Calculated properties

Task: estimate the vdW-DF2 result for tetragonal AuCsCl3 perovskite.
Answer: formation energy from the elements -1.31 eV/atom

In the lab, FeSO4·H2O (C2/c) shows a = 7.04, b = 7.576, c = 7.745 Å (single crystal, 113 K, single-crystal XRD, on the paper's own axes).
Task: estimate the DFT (r2SCAN) result for szomolnokite (FeSO4·H2O).
Answer: length of lattice vector a 6.993 Å, unit cell dimension b 7.635 Å, c-axis lattice parameter 7.597 Å and crystallographic angle β 115.96 degrees

In experiments on Ga2O3 (C2/m), the bulk modulus is 202 GPa (β).
Q: What does revTPSS give for monoclinic Ga2O3?
A: The bulk modulus K is 165 GPa.

Task: estimate the r²SCAN0 result for Hg2SO4 (space group P2/c).
Answer: calculated bandgap 4.16 eV

Experimentally, Bi2Te3 (R-3m) has a band gap of 0.15 eV (0 K).
Q: What does G₀W₀@r²SCAN give for rhombohedral Bi2Te3 (at the r2SCAN+rVV10 geometry)?
A: The calculated bandgap is 0.88 eV.

Experiment gives ZnBaP2O7 (P-1) a volume of 13.01 Å³/atom (diffraction).
Q: What does r²SCAN+rVV10 give for ZnBaP2O7 (space group P-1, no. 2)?
A: The cell volume per atom is 12.8 Å³/atom.

In experiments on KGaSnSe4 (γ, cubic, Pa-3), the band gap is 2.1 eV.
Task: estimate the B3LYP result for KGaSnSe4 (space group I222).
Answer: calculated minimum vertical gap between the valence and conduction bands 3.10 eV

As measured, Na2S (Fm-3m) has a = 6.539 Å (antifluorite).
Q: What does DFT (LDA) give for antifluorite Na2S (space group Fm-3m, no. 225)?
A: The length of lattice vector a is 6.384 Å.

As measured, Al2O3(H2O) (phase not stated) has a formation enthalpy of -479 kcal/mol, or -2.596 eV/atom (298 K).
Q: What does DFT (r2SCAN) give for AlO(OH) (space group Pmn21)?
A: The formation energy from the elements is -2.47 eV/atom.

When Cs2CuNbSe4 (Fddd) is measured, the volume is 33.39 Å³/atom (293 K, diffraction).
Q: What does DFT (r2SCAN) give for Cs2CuNbSe4 (space group Fddd)?
A: The cell volume per atom is 34.5 Å³/atom.

Task: estimate the rVV10 result for cubic Laves phase Ni2Sc.
Answer: total magnetic moment per atom 0.00 μB/atom

In the lab, AgTi2 (I4/mmm) shows a = 2.96, c = 11.85 Å (MoSi2 type (C11b), converted to the accepted unit cell).
Task: estimate the hybrid DFT (HSE06) result for AgTi2 (space group I4/mmm, no. 139).
Answer: length of lattice vector a 2.943 Å and c-axis lattice parameter 11.848 Å